Computed values

When AuTiZn4 in #191 is calculated with DFT-r2SCAN, the d(log moment)/d(log volume) is 5.40 and the modulus of hydrostatic compression is 117 GPa. We ran DFT-r2SCAN on B2 TiCo in Pm-3m and found that its d(log moment)/d(log volume) is 2.09 and its modulus of hydrostatic compression is 161 GPa. Measurements on TiCo (Pm-3m) find a bulk modulus of 154 GPa. When CrRhTe4 in #10 is calculated with r2SCAN+rVV10, the d(log moment)/d(log volume) is 0.35 and the modulus of hydrostatic compression is 45.3 GPa. When Al2AsMnO8 in #65 is calculated with r2SCAN+U, the d(log moment)/d(log volume) is 0.78 and the modulus of hydrostatic compression is 225 GPa.